Calculated properties

PbSn4Se5 [I4/mmm]
functional: DFT (PBEsol)
remark: doubtful: the gap is so narrow that the bands may be crossed or inverted
theoretical smallest direct gap: 0.030 eV

Sn$_2$SSe [Pmc2$_1$], 2D sheet, 1 ML
functional: PBE0@PBE
theoretical smallest direct gap: 2.466 eV

Hg2SeTe [Pmc21], (110) surface, 11.6 Å film
functional: HSEsol
theoretical smallest direct gap: 0.917 eV

zincblende cadmium(II) selenide (110) surface [F$\bar{4}$3m], film 8.6 angstroms in thickness
functional: DFT (PBE)
theoretical smallest direct gap: 1.370 eV
expt.: bulk CdSe (zincblende, F-43m): band gap 1.7 eV (300 K)

GaP (gallium monophosphide), (10$\bar{1}$0) slab, approx. thickness 10 Å, As instead of the outermost P
functional: PBE0@PBE
theoretical smallest direct gap: 2.556 eV

ZrO2 [P42/nmc], (100) surface, 9.0 Å film
functional: rSCAN
theoretical smallest direct gap: 3.578 eV
expt.: ZrO2 (tetragonal, P42/nmc): smallest direct gap 5.87 eV (film, nanostructure, 5 nm layers in Al2O3 nanolaminate, Al2O3 absorption subtracted, optical transmission and reflection)

Sb$_2$Ge$_3$O$_9$ [P6$_3$/m], 2D sheet, 2-layer stack
functional: rev-vdW-DF2
theoretical smallest direct gap: 3.511 eV

SnGeBi4Te8 [Cm], sheet, 1 layer
functional: PBE+D3
theoretical smallest direct gap: 0.552 eV

rocksalt yttrium(III) nitride (001) surface, film 12.1 angstroms in thickness
functional: DFT-LDA
remark: doubtful: the gap is so narrow that the bands may be crossed or inverted
theoretical smallest direct gap: 0.091 eV
expt.: bulk YN (Fm-3m): smallest direct gap 1.45 eV (powder, optical absorption edge)

ZnMgO$_2$ [P4/mmm]
functional: HSE03
theoretical smallest direct gap: 4.383 eV
expt.: ZnMgO2 (alloy, P63mc): band gap 4.5 eV (film)

AlGaInAs$_3$ (010) surface [Imm2], film 6.2 angstroms in thickness
functional: HSE06@PBE
theoretical smallest direct gap: 1.380 eV

SnO$_2$ (tin(IV) oxide) [P3$_2$21], (0001)-oriented surface, film 12.8 angstroms in thickness
functional: HSE06@PBE
theoretical smallest direct gap: 2.986 eV
expt.: bulk SnO2 (rutile, P42/mnm): band gap 3.8 eV (powder, UV-vis-NIR diffuse reflectance)

SnO [Pmn21], sheet, 1 layer
functional: revTPSS
theoretical smallest direct gap: 2.838 eV
expt.: bulk SnO (P4/nmm): smallest direct gap 2.27 eV

PbCdSeTe [R3m], (11-20) surface, 4.4 Å film
functional: HSE06@PBE
theoretical smallest direct gap: 2.832 eV

Zn6SSe5 [Cm]
functional: DFT (PBE)
theoretical smallest direct gap: 1.244 eV

rocksalt sodium iodide (110) surface, film 6.8 angstroms in thickness
functional: vdW-DF-cx
theoretical smallest direct gap: 2.852 eV
expt.: bulk NaI (Fm-3m): band gap 5.9 eV (300 K, Tl-activated scintillator)